Calculated properties

PBE+U predicts that Mg2CuV2O8 (P21/c, monoclinic) has a lattice parameter a of 6.466 angstrom, a lattice parameter b of 8.239 angstrom, a unit-cell edge length c of 6.278 angstrom and a conventional unit cell angle β of 115.6 °. As measured, it has a = 6.167, b = 8.172, c = 6.4 Å (single crystal, single-crystal diffraction, on the paper's own axes).

PBE gives CSi3 (P3m1) (+1% uniaxial strain along [0001]) a lattice parameter a of 3.401 angstrom, a unit-cell edge length c of 5.961 angstrom, a D_calc of 2.677 g/cm3, an average nearest-neighbor distance of 2.039 angstrom, a d_min(Si–first shell) of 1.934 angstrom and a longest Si bond length in the first coordination shell of 2.378 angstrom.

LDA gives In3PAs2 (Imm2, orthorhombic) a lattice parameter a of 4.222 angstrom, a lattice parameter b of 12.66 angstrom, a unit-cell edge length c of 5.963 angstrom, a D_calc of 5.471 g/cm3 and an average nearest-neighbor distance of 2.558 angstrom.

PBE predicts that Ag3Bi2SbS6 (P-3m1, trigonal) (at 6 GPa) has a lattice parameter a of 3.947 angstrom, a unit-cell edge length c of 18.23 angstrom, a D_calc of 7.129 g/cm3, an average nearest-neighbor distance of 2.716 angstrom, a d_min(Bi–first shell) of 2.804 angstrom and a longest Bi bond length in the first coordination shell of 2.806 angstrom.

PBE gives PdNi2ZnSb4 (P2/m) (+1.5% biaxial strain in the (100) plane) a lattice parameter a of 5.255 angstrom, a lattice parameter b of 4.203 angstrom, a unit-cell edge length c of 7.312 angstrom, a D_calc of 7.981 g/cm3, an average nearest-neighbor distance of 2.640 angstrom and a d_min(Zn–first shell) of 2.628 angstrom.

r2SCAN gives In2NSb (R3m, rhombohedral) a lattice parameter a of 3.950 angstrom, a unit-cell edge length c of 21.43 angstrom, a D_calc of 6.288 g/cm3, an average nearest-neighbor distance of 2.351 angstrom, a d_min(Sb–first shell) of 2.763 angstrom and a longest Sb bond length in the first coordination shell of 2.927 angstrom.

r2SCAN gives Zr4WSi5 (R-3m, rhombohedral) a lattice parameter a of 3.771 angstrom, a unit-cell edge length c of 45.78 angstrom, a D_calc of 6.089 g/cm3, an average nearest-neighbor distance of 2.642 angstrom, a d_min(Si–first shell) of 2.512 angstrom and a longest Si bond length in the first coordination shell of 2.702 angstrom.

r²SCAN+D3(BJ) predicts that copper gallium oxide (I4mm, tetragonal) (at 16 GPa) has a lattice parameter a of 3.851 angstrom, a unit-cell edge length c of 5.609 angstrom, a D_calc of 6.599 g/cm3, an average nearest-neighbor distance of 1.935 angstrom, a d_min(Cu–first shell) of 1.926 angstrom and a longest Cu bond length in the first coordination shell of 1.926 angstrom. In experiments on CuGaO2 (R-3m) at ambient pressure, the density is 6.034 g/cm³ (X-ray).

PBE gives NbP (I41md) (-1.5% biaxial strain in the (110) plane) a lattice parameter a of 3.329 angstrom, a unit-cell edge length c of 11.26 angstrom, a D_calc of 6.595 g/cm3, an average nearest-neighbor distance of 2.505 angstrom, a d_min(P–first shell) of 2.505 angstrom and a longest P bond length in the first coordination shell of 2.553 angstrom. Measurements on unstrained NbP (non-centrosymmetric tetragonal, I41md) find a = 3.335, c = 11.379 Å (300 K, powder XRD). Measurements on unstrained NbP (tetragonal, I41md) find a density of 6.5 g/cm³ (298 K).

PBE predicts that TbMn4Sb12 (Im-3, cubic) has a lattice parameter a of 9.313 angstrom.

PBE gives RuPtIr2Si8 (P2/m, monoclinic) (at 2.5 GPa) a lattice parameter a of 6.934 angstrom, a lattice parameter b of 4.066 angstrom, a unit-cell edge length c of 6.991 angstrom, a D_calc of 8.110 g/cm3, an average nearest-neighbor distance of 2.449 angstrom and a mean distance d_avg of the 8 nearest atoms from the Pt site of 2.503 angstrom.

PBEsol gives ordered Ta0.5Nb0.5Ir (P4/mmm, tetragonal) (-1.6% biaxial strain in the (001) plane) a lattice parameter a of 2.802 angstrom, a unit-cell edge length c of 7.815 angstrom, a D_calc of 17.82 g/cm3, an average nearest-neighbor distance of 2.780 angstrom, a d_min(Ta–first shell) of 2.777 angstrom and a longest Ta bond length in the first coordination shell of 2.802 angstrom.

PBEsol predicts that HfWCSi (R3m, rhombohedral) (-1% biaxial strain in the (0001) plane) has a lattice parameter a of 3.162 angstrom, a unit-cell edge length c of 19.26 angstrom, a D_calc of 12.02 g/cm3, an average nearest-neighbor distance of 2.274 angstrom, a d_min(W–first shell) of 2.127 angstrom and a longest W bond length in the first coordination shell of 2.127 angstrom.

PBE predicts that In5AlN6 (R3, rhombohedral) (-3.6% biaxial strain in the (0001) plane) has a lattice parameter a of 5.847 angstrom, a unit-cell edge length c of 17.39 angstrom, a D_calc of 6.630 g/cm3, an average nearest-neighbor distance of 2.031 angstrom, a d_min(N–first shell) of 1.899 angstrom and a longest N bond length in the first coordination shell of 2.155 angstrom.

PBEsol gives FeMoSi2 (P21, monoclinic) a lattice parameter a of 4.653 angstrom, a lattice parameter b of 4.622 angstrom, a unit-cell edge length c of 4.681 angstrom, a D_calc of 6.861 g/cm3, an average nearest-neighbor distance of 2.330 angstrom and a conventional unit cell angle β of 91.16 °.

PBEsol gives NaBeSb (P63/mmc, hexagonal) (-2.4% biaxial strain in the (0001) plane) a lattice parameter a of 4.041 angstrom, a unit-cell edge length c of 9.274 angstrom, a D_calc of 3.893 g/cm3, an average nearest-neighbor distance of 2.652 angstrom, a d_min(Na–first shell) of 3.289 angstrom and a longest Na bond length in the first coordination shell of 3.289 angstrom. In experiments on unstrained NaBeSb (Ni2In type, P63/mmc), the density is 3.71 g/cm³ (directly measured density). In experiments on unstrained NaBeSb (P63/mmc), a = 4.144, c = 9.32 Å (diffraction).

PBEsol gives Pt4CoAl3 (P3m1, trigonal) a lattice parameter a of 2.844 angstrom, a unit-cell edge length c of 16.22 angstrom, a D_calc of 13.45 g/cm3 and an average nearest-neighbor distance of 2.535 angstrom.

PBE predicts that Tm2NiAl6Si4 (R-3m) has a lattice parameter a of 4.100 angstrom and a unit-cell edge length c of 50.02 angstrom.

LDA gives an atomically thin sheet of InGaSSe a lattice parameter a of 3.732 angstrom, an average nearest-neighbor distance of 2.473 angstrom and a thickness t measured between outermost atomic centres of 4.972 angstrom.

PBE+U gives Cs2NiP2O7 (Cc, monoclinic) a lattice parameter a of 7.626 angstrom, a lattice parameter b of 13.14 angstrom, a unit-cell edge length c of 10.08 angstrom and a conventional unit cell angle β of 110.8 °.

PBEsol gives ordered Ga0.5Al0.5N (P3m1, trigonal) (-2% biaxial strain in the (0001) plane) a lattice parameter a of 3.084 angstrom, a unit-cell edge length c of 15.43 angstrom, a D_calc of 4.888 g/cm3, an average nearest-neighbor distance of 1.893 angstrom, a d_min(N–first shell) of 1.881 angstrom and a longest N bond length in the first coordination shell of 1.953 angstrom.

PBEsol gives Na3OCl (Pm-3m, cubic) (-2% biaxial strain in the (111) plane) a lattice parameter a of 4.446 angstrom, a D_calc of 2.278 g/cm3, an average nearest-neighbor distance of 2.399 angstrom, a d_min(O–first shell) of 2.223 angstrom, a longest O bond length in the first coordination shell of 2.223 angstrom and a strain component in the direction normal to (111) of 1.506 %. When unstrained Na3OCl (Pm-3m) is measured, a = 4.496 Å (diffraction).

PBE gives ordered NiSi0.25Ge0.75 (Pm, monoclinic) (+1.6% biaxial strain in the (010) plane) a lattice parameter a of 5.440 angstrom, a lattice parameter b of 3.367 angstrom, a unit-cell edge length c of 5.893 angstrom, a D_calc of 7.396 g/cm3, an average nearest-neighbor distance of 2.348 angstrom and a d_min(Si–first shell) of 2.289 angstrom.

r2SCAN predicts that ordered Pd2Ge0.5Si0.5 (Pmmn, orthorhombic) (at 2 GPa) has a lattice parameter a of 4.317 angstrom, a lattice parameter b of 5.580 angstrom, a unit-cell edge length c of 7.169 angstrom, a D_calc of 10.12 g/cm3, an average nearest-neighbor distance of 2.488 angstrom and a d_min(Pd–first shell) of 2.390 angstrom.